Calculated properties

crystal & space group & system & theory & remark & result & measured \\
\hline
Pd$_2$Si & Fm-3m & - & PET-OMat-S (machine-learned potential) & - & volume 15.6 Å³ per atom & Pd2Si (P-62m): volume = 13.94 Å³/atom (diffraction) \\
ordered Ba$_{0.5}$Sr$_{0.5}$InSnH & Pc & m/n superlattice, m = 2, n = 2 & TASK & - & hole mass (harmonic mean over directions) 0.095 m_e & - \\
In$_3$AsSb$_2$ & F222 & - & r²SCAN & - & formation energy -0.02 eV per atom & - \\
LiScS2 & P3m1 & - & vdW-DF2 & - & hole mass (harmonic mean over directions) 0.557 m_e; median energy of the optical transitions 4.694 eV & - \\
LaYOs$_4$ & F-43m & m/n superlattice, m = 1, n = 1 & PBEsol & - & bulk modulus 212 GPa & - \\
Pt4Ag2InGa & P4/mmm & 2 + 2 superlattice & r²SCAN & - & volume 16.1 Å³ per atom & - \\
ordered AlSiSb$_{0.5}$P$_{0.5}$ & Pm & m/n superlattice, m = 1, n = 1 & r²SCAN & - & hole mass (harmonic mean over directions) 0.271 m_e & - \\
Mg3ZnS4 & P-43m & - & r²SCAN & - & onset of strong absorption (10 per μm) 4.531 eV; reflectance at 589 nm 13.67 %; refractive index at 589 nm 2.173; extinction coefficient at 589 nm 0.000; refractive index at 193 nm 2.749; extinction coefficient at 193 nm 1.412 & - \\
WBC & P2/c & m/n superlattice, m = 2, n = 2 & HSE06 & - & density of states within about 0.4 eV of the Fermi level 0.269 states/eV per atom & - \\
TaMoN & P4/nmm & - & PBEsol & - & formation energy -0.91 eV per atom & - \\
CuNiZn$_2$Ge & P2/c & m/n superlattice, m = 2, n = 2 & MACE-MPA-0 (machine-learned potential) & - & bulk modulus 102 GPa & - \\
Fe$_2$CoNi & Pmmm & - & PBEsol & - & volume 10.8 Å³ per atom & - \\
ZrHfO4 & I41/a & - & HLE17 & doubtful: a label or description may not fit the structure that was computed & median energy of the optical transitions 8.549 eV & - \\
BaSrOTe & P4/nmm & m/n superlattice, m = 1, n = 1 & AM05 & - & mean electron effective mass 0.34 electron masses & - \\
YBiIn$_2$O$_6$ & P-6m2 & m/n superlattice, m = 2, n = 2 & PBEsol & - & mean electron effective mass 0.47 electron masses & - \\
CoPdSi2 & P21 & - & PBEsol & - & formation energy -0.52 eV per atom & - \\
Cu$_3$Ni$_3$C$_2$ & R-3 & m/n superlattice, m = 2, n = 2 & TM & doubtful: the average over energy may be far from the value at the Fermi level itself, and can even change the other way & density of states within about 0.4 eV of the Fermi level 0.432 states/eV per atom & - \\
ErVS$_4$ & I4$_1$/amd & - & SevenNet-l3i5 (machine-learned potential) & - & shear modulus (Hill average) 13.27 GPa; Young's modulus (Hill average) 37.25 GPa; elastic constant C11 101.8 GPa; elastic constant C12 27.94 GPa; elastic constant C13 49.61 GPa; elastic constant C33 131.7 GPa & - \\
BaSrGaNbO$_6$ & F-43m & m/n superlattice, m = 1, n = 1 & N12 & doubtful & mean electron effective mass 1.41 electron masses & - \\
ordered ScTa$_{0.5}$Nb$_{0.5}$N$_2$ & P3m1 & m/n superlattice, m = 3, n = 3 & PET-MAD-S 1.6 (machine-learned potential) & - & bulk modulus 254 GPa & - \\
TaMoS$_3$Se & Pmc2$_1$ & - & r2SCAN+rVV10 & - & calculated band gap 0.00 eV & - \\
ordered ReAl$_{0.5}$Ga$_{0.5}$Si & P4mm & m/n superlattice, m = 1, n = 1 & PBEsol & doubtful: the gap is so narrow that the bands may be inverted & hole mass (harmonic mean over directions) 0.246 m_e & - \\
W2IrCo & P4/mmm & - & r²SCAN & - & formation energy -0.05 eV per atom & - \\
ordered K$_{0.5}$Na$_{0.5}$YbSe$_2$ & P-3m1 & m/n superlattice, m = 2, n = 2 & r²SCAN & - & mean electron effective mass 0.52 electron masses & - \\
ordered GaSe$_{0.5}$S$_{0.5}$ & P6$_3$mc & - & rev-vdW-DF2 & - & formation energy -0.64 eV per atom & - \\
ordered SnSe$_{0.5}$S$_{0.5}$ & Pm & m/n superlattice, m = 3, n = 3 & r2SCAN+rVV10 & - & mean distance from S to its 5 nearest neighbours 2.914 Å; mean distance from Se to its 5 nearest neighbours 2.993 Å & - \\
Fe$_2$In & P-3m1 & - & PBEsol+SOC & - & net magnetic moment 1.55 μB per atom & - \\
HfZrCSe & P-6m2 & - & N12 & - & density of states within about 0.4 eV of the Fermi level 0.208 states/eV per atom & - \\
TiV$_2$Mo & Immm & - & r²SCAN & - & volume 14.7 Å³ per atom & - \\
HfRuGe & P-6m2 & - & HSE06 & - & volume 16.5 Å³ per atom & - \\
Ga2Bi2SeS & Cm & 1 + 1 superlattice & HSE06+D3 & - & mean distance from S to its 3 nearest neighbours 2.400 Å; mean distance from Se to its 3 nearest neighbours 2.504 Å & - \\
LaAu$_2$Sn$_2$ & P4/nmm & - & PBEsol & doubtful & density of states within about 0.4 eV of the Fermi level 0.375 states/eV per atom & - \\